Computed values

We ran DFT-LDA on IrB₃ in No. 187 and found that its atomic volume is 8.3 Å³/atom.
We ran SevenNet-0 (machine-learned potential) on HfBaP₂ in No. 166 and found that its atomic volume is 25.4 Å³/atom.
When GaCd₂AgTe₄ in No. 121 is calculated with r2SCAN meta-GGA, the atomic volume is 32.9 Å³/atom.
We ran optB88-vdW on PbCdAg₂Te₄ in No. 121 (remark: doubtful: it includes the strain energy of another functional's geometry) and found that its E_f is -0.11 eV/atom.
We ran PET-OMAD-S (machine-learned potential) on Si₂GeC in No. 115 (remark: doubtful: the cell and its end members may not have kept one structure) and found that its mixing energy relative to SiC and SiGe in the F-43m structure is 370.2 meV/atom.
When Al₂Ru in No. 139 (-0.75% uniaxial strain along [110]) is calculated with GAM, the atomic volume is 13.7 Å³/atom.
When SrSnO3 in R-3c is calculated with SevenNet-0 (machine-learned potential), the atomic volume is 13.8 Å³/atom. As measured, SrSnO3 (Pnma) has a volume of 13.13 Å³/atom (diffraction).
When InN in F-43m (+0.8% biaxial strain in the (001) plane) is calculated with GFN1-xTB (tight binding), the total energy per atom referenced to zero strain is 0.739 meV/atom and the average in-plane normal stress (+ tensile, − compressive) is 0.836 GPa.
We ran DFT (PBEsol) on Cd₂CaSb₂ in No. 164 (at 8 GPa) and found that its minimum optical phonon frequency ω_min at the Γ point (imaginary modes negative) is 58.51 cm-1.
When Au₆Nb₂Ta in No. 166 (at 6 GPa) is calculated with DFT (PBEsol), the minimum optical phonon frequency ω_min at the Γ point (imaginary modes negative) is 54.22 cm-1.
We ran HSE06 hybrid DFT on AlSc₂Y₂N₅ in No. 166 and found that its minimum optical phonon frequency ω_min at the Γ point (imaginary modes negative) is 93.45 cm-1.
When Sn₂VSe₄Te₂ in No. 12 is calculated with TPSS (remark: not the ground state), the magnetic moment per atom is 0.18 μ_B/atom.
We ran rVV10+U on Al₂Au₂SSe₃ in No. 5 and found that its S-wave velocity of the polycrystalline material is 1.502 km/s and its θD^el is 173.9 K.
When MgTaPt2 in P4/mmm is calculated with TPSS, the electronic density of states near the Fermi level (within about 0.2 eV) is 0.372 states/eV per atom and the Fermi-surface average of vF is 6.621 10⁵ m/s.
We ran DFT-LDA on SnMgCa in No. 216 and found that its computed electronic band gap is 0.66 eV.
When Al₂GaPAs₂ in No. 119 is calculated with PBEsol+SOC (remark: doubtful), the effective mass of electrons is 0.33 m0.